Computed values

magnesium metasilicate ilmenite, (11-20) face, 7.1 Å thick film | HSE06@PBE | electron affinity 2.57 eV
C15 Bi2Rb, point defect Cs_Rb, substitution level 1/8 | r2SCAN | lattice constant a 9.644 Å | mean distance from the doped site to its 16 nearest neighbours 4.069 Å | change in volume per atom 0.604 %
VZrSe2Te2 (space group Pm) | PBE+D3(BJ) | density of states within about 0.2 eV of the Fermi level 0.520 states/eV per atom | spin polarisation near the Fermi level 56.09 % | largest spin moment on one atom 1.338 μB
Pb4S2SeTe (space group P2/m), neutral Pb vacancy (next to 3 S, 1 Se and 2 Te), 32-atom cell, from the pure elements | PET-OMAD-S (machine-learned potential) | formation energy 1.57 eV
Ga2InN3 (space group Cmc21) | PBEsol | volume 12.6 Å³ per atom
ordered WS0.5Se1.5 (space group P3m1), point defect N_S, substitution level 1/4 | GFN1-xTB (tight binding) | computed widest gap near the Fermi level 0.363 eV | computed gap between filled and empty levels 0.000 eV
Al12Mo (space group Im-3), (0 0 1) face, 11.4 Å thick film | PBE | surface energy 1.18 J/m²
ZrHfS2Se2 (space group P-3m1), point defect Cl_Se, substitution level 1/8 | PET-MAD-S 1.6+D3(BJ) (machine-learned potential) | substitution energy -0.88 eV
RuRhAl2 (space group P4/mmm), (110) surface, 8.5 Å film | PBE | surface energy 2.14 J/m²
alpha-quartz SiO2 (space group P3221), (0001) surface, 9.1 Å film | revPBE | electron affinity 4.33 eV [lab value: SiO2 (amorphous): electron affinity = 0.9 eV (298 K)]
MgZn2SeTe2 (space group Imm2), (100) surface, 4.3 Å film | GLLB-SC | computed smallest direct gap 3.993 eV
Li4Cl3F (space group Pm-3m) | PBEsol (remark: doubtful: the cell and its end members may not have kept one structure) | energy of mixing from LiF and LiCl in the Fm-3m structure 107.8 meV/atom
ordered GaP0.75As0.25 (space group P3m1) | PBE | lattice constant a 3.925 Å | lattice constant c 12.93 Å
ordered MnSe0.5Te0.5 (space group P4mm), 2D sheet, 3-layer stack | rev-vdW-DF2 | mean distance to the nearest neighbour 2.423 Å | height between the outermost atoms 15.54 Å | mean spacing of the layers 6.102 Å
TiP-type zirconium monoarsenide, point defect V_As (q = 0) (site 1 of 2), 32-atom supercell, Zr-rich conditions | SevenNet-l3i5 (machine-learned potential) | formation energy 0.56 eV
SnHfS4 (space group P3m1) | r²SCAN+rVV10 | computed widest gap near the Fermi level 1.393 eV | computed gap between filled and empty levels 1.393 eV
Tl3Hf4 (space group P6/mmm) | PET-OMat-S (machine-learned potential) | volume 22.8 Å³ per atom
α-gallium oxide, (0001) face, 6.7 Å thick film | HSE06@PBE | ionization potential 8.51 eV
zinc-blende GaSb (space group F-43m), neutral Sb-on-Ga antisite, 32-atom cell, Sb-rich | r2SCAN (remark: doubtful) | formation energy 1.60 eV
CdYRbAs2 (space group Cmc21), (0 1 0) face, 7.5 Å thick film | PBEsol | mean distance to the nearest neighbour 2.759 Å | distance between the film's outermost nuclei 6.073 Å | shortest distance between two atoms 2.622 Å
rhombohedral Bi2Se3 (space group R-3m), P substituting for Se (3-fold site), 4.76% P | HSE06+D4 (remark: doubtful: the moment doesn't fit the electron count, so bands are partly filled on this k-mesh) | computed widest gap near the Fermi level 0.373 eV | computed gap between filled and empty levels 0.000 eV | net spin moment of the cell 0.750 μB | largest spin moment on one atom 0.173 μB [lab value: undoped Bi2Se3 (R-3m): band gap = 0.3 eV (298 K)]
Li2AgP (space group P63/mmc) | PW91 | volume 15.8 Å³ per atom
Ga3As2Sb (space group Imm2), (0 1 0) face, 12.5 Å thick film | SevenNet-l3i5 (machine-learned potential) | surface energy 0.56 J/m²
Zn4S2SeTe (space group Cm), (010) surface, 6.1 Å film | LDA | ionization potential 5.80 eV
calcium carbide-II, (0 1 0) face, 8.2 Å thick film | PBE | ionization potential 5.31 eV
Al3Cu (space group P-3m1), point defect Ga_Al (next to 9 Al and 3 Cu), substitution level 1/27 | PET-OMat-S (machine-learned potential) | substitution energy 0.13 eV
NiAl5 (space group P2/m), (001) surface, 6.5 Å film | PET-OMat-S (machine-learned potential) | surface energy 0.82 J/m²
ordered Ga0.6Al0.4N (space group Cm) | HSE06@PBE | computed widest gap near the Fermi level 3.893 eV | computed gap between filled and empty levels 3.893 eV [lab value: Ga0.6Al0.4N (alloy, wurtzite, P63mc): band gap = 4.22 eV (film, 295 K, optical transmission)]
FeSe (space group P4/nmm), sheet, 1 layer | LDA (remark: doubtful) | work function 4.18 eV [lab value: FeSe (P4/nmm): work function = 5.05 eV (on the (001) face, by laser photoemission, on a cleaved crystal)]
zincblende cadmium sulfide (space group F-43m) | LDA | longitudinal speed of sound in a polycrystal 4.312 km/s | transverse speed of sound in a polycrystal 1.918 km/s | elastic Debye temperature 223.2 K [lab value: CdS (P63mc): Debye temperature = 215 K (from elastic constants, low-temperature limit, T = 0); CdS (hexagonal, point group 6mm, P63mc): transverse speed of sound = 1800 m/s (single crystal, shear mode); CdS (wurtzite, P63mc): longitudinal speed of sound = 4.24 km/s]
Bi2Ni (space group C2/m), (0 0 1) face, 16.4 Å thick film | PBE | surface energy 0.25 J/m²
Pb4TlCs3Br12 (space group Pm) | AM05 | volume 38.2 Å³ per atom